Al₃P₂Sb in Imm2, neutral P vacancy, calculated in a cell of 54 atoms by HSE06 → maximum local spin moment 0.093 μ_B
MgVI₄ in R3̄m by rVV10 → maximum local spin moment 2.783 μ_B
SmSeO₃Cl in Pnma, (010) surface, 3.6 Å thick by r²SCAN → maximum local spin moment 4.895 μ_B
CaSc₄NiO₈ in R3m by TM → maximum local spin moment 1.604 μ_B
Cs₂Sr₂PAs in P4mm, Si substituting for As, 12.5% Si-doped by PBEsol (remark: doubtful: differences from other cells or methods may come from unequal k-meshes, smearings or other settings) → maximum local spin moment 0.430 μ_B
CrMnSb₂O₈ in Cmmm by r²SCAN (remark: not the ground state) → maximum local spin moment 3.485 μ_B
U₄O₈Br₃Cl, two-dimensional crystal by HSE06 → maximum local spin moment 1.057 μ_B
HfZr₂SnSe₈ in P3̄m1, Nb substituting for Hf, on 1 of 4 sublattice sites by rVV10 → maximum local spin moment 0.635 μ_B
NaFeGe₂O₆ pyroxene, (001) surface, 10.5 Å thick by MS1 (remark: not the ground state) → maximum local spin moment 4.142 μ_B
ZnMoF₆ in R3̄, (112̄0) surface, 13.0 Å thick by PBEsol → maximum local spin moment 1.405 μ_B
double perovskite Ba₂CdWO₆, Li substituting for Cd, on 1 of 4 sublattice sites by r²SCAN → maximum local spin moment 0.048 μ_B
Mo2VReTe8 in Imm2, neutral Te vacancy (site 4 of 4), 24-atom cell by PBEsol → maximum local spin moment 0.000 μ_B
CoPtF₆ in R3̄, (101̄0) surface, 7.2 Å thick by HISS → maximum local spin moment 3.221 μ_B
UV₂O₆ in P3̄1m by OFR2 → maximum local spin moment 1.373 μ_B
TiAgF₆ in P1̄ by r²SCAN → maximum local spin moment 0.647 μ_B
double perovskite MgNd₂TiO₆, (010) surface, 8.4 Å thick by PBEsol → maximum local spin moment 2.880 μ_B
VOCl in Pmmn by r²SCAN+rVV10 → maximum local spin moment 1.861 μ_B; vs measured: ordered moment = 1.3 μB (for V, roughly, at 2 K, by neutron diffraction, on a powder)
Ca2ScOsO6 in P21/c by r²SCAN (remark: not the ground state; doubtful: two programs disagree under PBEsol) → maximum local spin moment 1.382 μ_B
LiH2AsOF6 in Imma, neutral H vacancy, 44-atom cell by AM05 (remark: doubtful: differences from other cells or methods may come from unequal k-meshes, smearings or other settings) → maximum local spin moment 0.891 μ_B
KFeMo2O8 in P-3m1 by r²SCAN → maximum local spin moment 4.076 μ_B
BaCoSe₂O₈ in R3̄ by r²SCAN → maximum local spin moment 2.666 μ_B
RbMnBr₃ (rubidium manganese bromide) in P6₃/mmc by WC (remark: not the ground state) → maximum local spin moment 4.464 μ_B; vs measured: ordered moment = 3.6 μB (CsNiCl3 type, for Mn, extrapolated to 0 K, neutron diffraction)
FeTa2O6 in C2/m, (010) surface, 7.5 Å film by r²SCAN → maximum local spin moment 3.516 μ_B
EuB₃O₆ in C2/c by HSE03 → maximum local spin moment 5.964 μ_B
Ca₃MnN₃ in Cmcm by PBEsol → maximum local spin moment 1.363 μ_B
Cs₂NpBr₆ in Fm3̄m, (111) surface, 12.7 Å thick by PBEsol+SOC → maximum local spin moment 2.784 μ_B, largest single-atom μ_orb (magnitude) 3.282 μ_B
InGa₂N₂As in P3m1, neutral Ga vacancy (next to 4 N), calculated in a cell of 48 atoms by r²SCAN → maximum local spin moment 0.198 μ_B
TaNb₂VN₄ in P6̄m2, (112̄0) surface, 5.8 Å thick by HSE06 → maximum local spin moment 1.542 μ_B
monoclinic GaTe in C2/m, Ni substituting for Ga (site 1 of 3), 1 in 18 by HSE06+D3(BJ) → maximum local spin moment 1.149 μ_B
PbMn₂Br₆ in C2/m by HSE06+D3(BJ) → maximum local spin moment 4.662 μ_B
Ba2VO4 in I4/mmm, (001) surface, 13.3 Å film by HSE06 → maximum local spin moment 0.976 μ_B
Rb₂NaCuF₆ in Fm3̄m by r²SCAN+SOC → maximum local spin moment 1.142 μ_B, largest single-atom μ_orb (magnitude) 0.072 μ_B